Computed values

[PBEsol] hexagonal GaNiO3 in P63/mmc, no. 194, (11-20) in-plane biaxial strain of +1%: a = 3.147 angstrom, lattice constant c = 11.71 angstrom, volumetric mass density = 5.899 g cm⁻³, average nearest-neighbor distance = 1.919 angstrom, shortest O nearest-neighbour distance = 1.807 angstrom, largest O–ligand distance in the first coordination shell = 2.049 angstrom
[r²SCAN] tetragonal ordered Ge0.5Si0.5C in P-4m2, no. 115, (001) in-plane biaxial strain of +1.2%: a = 3.194 angstrom, lattice constant c = 4.421 angstrom, volumetric mass density = 4.592 g cm⁻³, average nearest-neighbor distance = 1.925 angstrom, shortest Si nearest-neighbour distance = 1.907 angstrom, largest Si–ligand distance in the first coordination shell = 1.907 angstrom
[r²SCAN] LiNi2P2 in I4/mmm: a = 3.739 angstrom, lattice constant c = 9.125 angstrom, volumetric mass density = 4.849 g cm⁻³, average nearest-neighbor distance = 2.326 angstrom, shortest P nearest-neighbour distance = 2.165 angstrom, largest P–ligand distance in the first coordination shell = 2.221 angstrom [expt.: a = 3.764, c = 9.202 Å (diffraction)]
[r²SCAN] orthorhombic CGe5Si2 in Cmm2, no. 35, P = 4 GPa: a = 7.406 angstrom, b-axis length = 7.458 angstrom, lattice constant c = 5.251 angstrom, volumetric mass density = 4.939 g cm⁻³, average nearest-neighbor distance = 2.147 angstrom, shortest C nearest-neighbour distance = 1.981 angstrom
[r²SCAN] monoclinic ordered MgS0.25Te0.75 in Cm, no. 8 (remark: doubtful: two programs disagree under PBEsol): a = 14.68 angstrom
[r²SCAN] rhombohedral CuPdSrZn in R3m, no. 160: a = 4.328 angstrom, lattice constant c = 15.85 angstrom, volumetric mass density = 6.258 g cm⁻³, average nearest-neighbor distance = 2.652 angstrom
[r²SCAN] monoclinic GeHfN4Sn2 in Cm, no. 8, uniaxial strain ε = +2% along [010]: a = 9.394 angstrom, b-axis length = 5.966 angstrom, lattice constant c = 5.260 angstrom, volumetric mass density = 7.250 g cm⁻³, average nearest-neighbor distance = 1.979 angstrom, shortest Ge nearest-neighbour distance = 1.828 angstrom
[HSE06] rhombohedral Pb5S2Se2Te in R3m, no. 160: a = 4.352 angstrom, lattice constant c = 53.35 angstrom, volumetric mass density = 7.887 g cm⁻³, average nearest-neighbor distance = 3.054 angstrom, shortest Te nearest-neighbour distance = 3.212 angstrom, largest Te–ligand distance in the first coordination shell = 3.219 angstrom
[HSE06] LaSeCl in F-43m: a = 7.013 angstrom, volumetric mass density = 4.878 g cm⁻³, average nearest-neighbor distance = 3.037 angstrom
[r²SCAN] rhombohedral BiLiS2 in R-3m, no. 166, (0001) in-plane biaxial strain of -1.5%: a = 3.898 angstrom, lattice constant c = 19.13 angstrom, volumetric mass density = 5.542 g cm⁻³, average nearest-neighbor distance = 2.732 angstrom, shortest S nearest-neighbour distance = 2.706 angstrom, largest S–ligand distance in the first coordination shell = 2.812 angstrom
[r²SCAN] 2H-AsIn: a = 4.311 angstrom, lattice constant c = 7.083 angstrom, volumetric mass density = 5.527 g cm⁻³, average nearest-neighbor distance = 2.643 angstrom, shortest In nearest-neighbour distance = 2.643 angstrom, largest In–ligand distance in the first coordination shell = 2.652 angstrom [expt.: a = 4.274 Å (wurtzite); AsIn (cubic, F-43m): density 5.667 g/cm³ (300 K)]
[r²SCAN] tetragonal AsNbO5 in P4/n, no. 85: a = 6.570 angstrom, lattice constant c = 4.082 angstrom, volumetric mass density = 4.672 g cm⁻³, average nearest-neighbor distance = 1.702 angstrom